Computed values

According to DFT-LDA, NaIn2I3 [Immm] (-4.5% biaxial strain in the (010) plane) has a cell volume per atom of 33 Å³/atom.
At the HSE06+D3(BJ) level, Hf2ZrS2Se4 [No. 12] (under biaxial strain of -3% in the (001) plane) shows a computed bandgap of 0.5 eV.
According to r2SCAN+D3(BJ), BiSeBr [No. 186] has a length of lattice vector a of 4.131 Å, a c of 12.87 Å, a theoretical density of 6.424 g cm⁻³ and a nearest-neighbor distance averaged over all atoms of 2.915 Å. In the lab, BiSeBr (Pnma) shows a density of 6.94 g/cm³ (298 K, X-ray).
At the hybrid DFT (HSE06) level, HfTiWSi6 [P2] (remark: doubtful: it includes the strain energy of another functional's geometry) shows a formation enthalpy of -0.5 eV per atom.
According to DFT (PBEsol), ScInZnSe3 [No. 63] (under biaxial strain of +2% in the (010) plane) has a cell volume per atom of 24 Å³/atom.
At the DFT (PBEsol) level, MgRuGa [No. 47] shows a lowest zone-centre optic mode frequency (negative when imaginary) of 143.5 cm⁻¹.
According to DFT (PBEsol), Sc4In3N7 [No. 160] (-3% [0001] uniaxial strain) (remark: without LO-TO splitting) has a highest phonon wavenumber at q = 0 (without LO–TO splitting) of 630 cm⁻¹.
At the PET-OMAD-S (machine-learned potential) level, Mg2YSi2 [No. 123] (under biaxial strain of -1.6% in the (001) plane) shows an E_strained − E_unstrained of 5.344 meV per atom and a ⟨σ∥⟩ (tension positive) of -2.768 GPa.
According to PET-OMAD-S (machine-learned potential), Hf2ScN [P63/mmc] (+1.2% uniaxial strain along [11-20]) has a cell volume per atom of 17 Å³/atom.
According to DFT (r2SCAN), ordered In0.2Ga0.6Al0.2Sb [No. 160] (under biaxial strain of -2% in the (0001) plane) has a computed minimum direct band gap of 0.220 eV.
At the DFT-LDA level, Ni2CuGa3 [No. 164] shows a cell volume per atom of 12 Å³/atom.
According to vdW-DF3-opt2, Cs3AgF4 [No. 71] has an electron effective mass of 0.62 m0.
At the DFT (r2SCAN) level, AsTe2 [C2/m] (+4.5% shear strain between [001] and [010]) shows an E_strained − E_unstrained of 1.838 meV per atom and a shear stress of 0.360 GPa.
According to r2SCAN+rVV10, Mg2Ni3In [No. 166] has a cell volume per atom of 15 Å³/atom.
At the DFT (r2SCAN) level, BaPt2As [I-42d] (at 1.5 GPa) shows a volume change of -1.933 %.
At the GW (G0W0 from r2SCAN) level, ordered Mg0.5Cd0.5S0.5Se0.5 [No. 156] shows a computed bandgap of 2.5 eV.
According to DFT (PBEsol), ordered MgSe0.5Te0.5 [No. 123] has a computed bandgap of 0.7 eV.
According to DFT (r2SCAN), Na2LiInBrCl5 [No. 1] has a total (electronic + ionic) dielectric constant of 6.
At the HISS level, tetragonal YC2 [No. 139] (under biaxial strain of +1% in the (001) plane) shows a cell volume per atom of 14 Å³/atom. When unstrained YC2 (I4/mmm) is measured, the volume is 13.95 Å³/atom (diffraction).
According to LDA+SOC, ScMnFe4 [F-43m] has a density of electronic states g(E) within roughly 0.4 eV on either side of the Fermi level of 1.253 states/eV per atom, a largest local spin magnetic moment μ_spin of 3.310 Bohr magnetons and a largest single-atom μ_orb (magnitude) of 0.035 Bohr magnetons.
At the optB88-vdW level, Nb5Ir [No. 10] shows a density of electronic states g(E) within roughly 0.4 eV on either side of the Fermi level of 0.797 states/eV per atom.
At the hybrid DFT (HSE06) level, Cd3HgZn2Te6 [No. 8] (under biaxial strain of +1% in the (100) plane) shows a cell volume per atom of 33 Å³/atom.
According to DFT-LDA, ordered Ta0.5Nb0.5Ru2Pt [No. 139] has a density of electronic states g(E) within roughly 0.2 eV on either side of the Fermi level of 0.813 states/eV per atom.
At the DFT (r2SCAN) level, InTe-I shows a length of lattice vector a of 8.599 Å, a c of 7.208 Å, a theoretical density of 6.042 g cm⁻³, a nearest-neighbor distance averaged over all atoms of 3.024 Å and a mean bond length at the Te site for 2-fold coordination of 2.830 Å. In experiments on it, a = 8.437, c = 7.139 Å (TlSe type, tetragonal) and the density is 6.29 g/cm³ (298 K).